SiGeS₄ in I4₁/a, tetragonal; LDA; formation enthalpy: -0.54 eV atom⁻¹
barium lead tin sulfide BaPb₄SnS₆ in C2/m, monoclinic; HSE06; average distance d_avg from Ba to the 6 nearest atoms: 3.103 Å; average distance d_avg from Pb to the 6 nearest atoms: 3.009 Å
strontium selenate in I4₁/a, tetragonal, -1.5% biaxial strain parallel to (001); PBEsol; lowest zone-center optical phonon frequency (negative if imaginary): 100.3 cm-1; direction-averaged optical dielectric constant: 3.227; polarization-averaged long-wavelength refractive index: 1.796; birefringence (n_e − n_o): -0.014
Mg-Sc-Ag compound Mg₂ScAg in P4/mmm, tetragonal; LDA (VWN) (remark: doubtful: it includes the strain energy of another functional's geometry); MgSc–MgAg mixing energy (Pm3̄m endmembers as reference): 13.87 meV per atom
Ti-V-Mo compound TiV₂Mo in Fm3̄m, cubic; r2SCAN (remark: without LO-TO splitting); highest optical phonon frequency at Γ: 260 cm-1
Ca-Y-Pt-Cd compound CaYPt₂Cd in C2, monoclinic; r2SCAN; density of states N(E) averaged over approximately E_F ± 0.4 eV: 0.441 states/eV per atom; max. Γ phonon freq. (computed cell): 228.5 cm-1; Ca₂Pt₂Cd–Y₂Pt₂Cd mixing energy (Immm endmembers as reference): -0.375 meV per atom
K2TlCl3 in Immm, +0.5% biaxial strain in the (100) plane; SevenNet-0 (machine-learned potential); mean atomic volume: 33.2 Å^3/atom
chalcopyrite zinc silicon arsenide; M06-SX; theoretical minimum direct band gap: 1.801 eV; vs experiment: smallest direct gap 2.13 eV (300 K, A transition, electroreflectance)
CaCu2S2 in P-3m1; r2SCAN (remark: without LO-TO splitting); highest optical phonon frequency at Γ: 308 cm-1
Ga2SiSe in I-42d, +1% biaxial strain in the (100) plane; PBEsol; lowest zone-center optical phonon frequency (negative if imaginary): 67.39 cm-1
Pt₂SSe in P4̄m2, tetragonal; PBEsol; theoretical band gap E_g: 0.19 eV
Ba3CaSe4 in P4/mmm; PBEsol; theoretical minimum direct band gap: 1.749 eV
Sr₂MgNSb in P4/mmm, tetragonal; LDA; mean atomic volume: 22.7 Å^3/atom
Pt2Au3 in R-3m, -1% biaxial strain in the (0001) plane; r2SCAN; mean atomic volume: 16.4 Å^3/atom
Ca-Au compound CaAu₅ in F4̄3m, cubic; HISS+SOC; theoretical band gap E_g: 0.00 eV; vs experiment: band gap 0 eV (AuBe5 type, a metal, no gap)
MnP-type palladium monosilicide in Pnma, orthorhombic, -3% biaxial strain parallel to (001), zero out-of-plane strain; r2SCAN (remark: without LO-TO splitting); highest optical phonon frequency at Γ: 414 cm-1
wurtzite zinc selenide, at 1 GPa; PET-OMAD-S (machine-learned potential); bulk elastic modulus: 68 GPa; vs experiment: ZnSe (F-43m) at ambient pressure: bulk modulus 59 GPa (polycrystal, 298 K)
SnFBr in C2/m, monoclinic, at 8 GPa; DD-PBE0; theoretical band gap E_g: 2.80 eV
Hf2SnS6 in P-3m1, at 0.5 GPa; r²SCAN+D3(BJ); mean atomic volume: 22.2 Å^3/atom
HfVSi₂O₇ in C2, monoclinic; CHGNet 0.3.0 (machine-learned potential); mean atomic volume: 12.0 Å^3/atom
silver aluminum sulfide in P3m1, trigonal; PBE0; theoretical minimum direct band gap: 3.623 eV; vs experiment: AgAlS2 (I-42d): band gap 3.13 eV (single crystal, room-temperature gap)
lanthanum platinum telluride La₂PtTe in R3̄m, rhombohedral; HISS; density of states N(E) averaged over approximately E_F ± 0.2 eV: 0.398 states/eV per atom; average Fermi velocity: 2.935 10⁵ m/s; shear modulus (VRH average): 21.42 GPa; E_Hill: 57.66 GPa; elastic constant C11: 91.49 GPa; elastic constant C12: 42.53 GPa
Ga₂SiS in I4̄2d, tetragonal; TM; conduction-band effective mass: 0.43 m0
Y-Zr-Zn compound YZrZn₂ in Fm3̄m, cubic; HISS; lowest zone-center optical phonon frequency (negative if imaginary): 133.4 cm-1
PtNiGe₂Si₂ in R3̄m, rhombohedral, +2.4% strain along [0001], no Poisson relaxation; LDA; density of states N(E) averaged over approximately E_F ± 0.2 eV: 0.352 states/eV per atom
iridium trioxide in P6₃22, hexagonal; PBEsol; mean atomic volume: 10.4 Å^3/atom
Si₂Se₃O in C2, monoclinic; PBEsol; hole eff. mass (directional harmonic avg.): 0.947 m0; shear modulus (VRH average): 19.92 GPa; E_Hill: 47.34 GPa; max. Γ phonon freq. (computed cell): 908.8 cm-1; isotropic Poisson ratio (VRH): 0.189; longitudinal wave velocity of the polycrystalline aggregate: 3.748 km/s
zinc orthovanadate in P1̄, triclinic, at 10 GPa; OFR2; theoretical minimum direct band gap: 2.279 eV; vs experiment: Zn3V2O8 (Cmce) at ambient pressure: band gap 2.96 eV (powder, UV-vis absorption edge with integrating sphere)
SiGe in Fmmm, orthorhombic, -0.5% biaxial strain parallel to (001); r2SCAN; first-shell Si bond distance (max.): 2.423 Å; out-of-plane strain ε_⊥ for the (001) orientation: 0.347 %
NaLiCuPS₄ in I4̄, tetragonal; PBEsol; elastic constant C44: 24.58 GPa; max. Γ phonon freq. (computed cell): 515.5 cm-1; isotropic Poisson ratio (VRH): 0.343; longitudinal wave velocity of the polycrystalline aggregate: 4.772 km/s; polycrystalline transverse sound velocity: 2.334 km/s; elastic-constant Debye temperature T_D: 291.7 K
Ca₂Ru₄Ge₂AsP in Amm2, orthorhombic; HSEsol; density of states N(E) averaged over approximately E_F ± 0.4 eV: 0.326 states/eV per atom; shear modulus (VRH average): 79.72 GPa; E_Hill: 198.5 GPa; max. Γ phonon freq. (computed cell): 401.3 cm-1; isotropic Poisson ratio (VRH): 0.245; longitudinal wave velocity of the polycrystalline aggregate: 5.713 km/s
magnesium zinc oxide Mg₃ZnO₄ in P4/mmm, tetragonal, -1.5% [100] uniaxial strain; rigid-ion Morse (force field); mean atomic volume: 9.3 Å^3/atom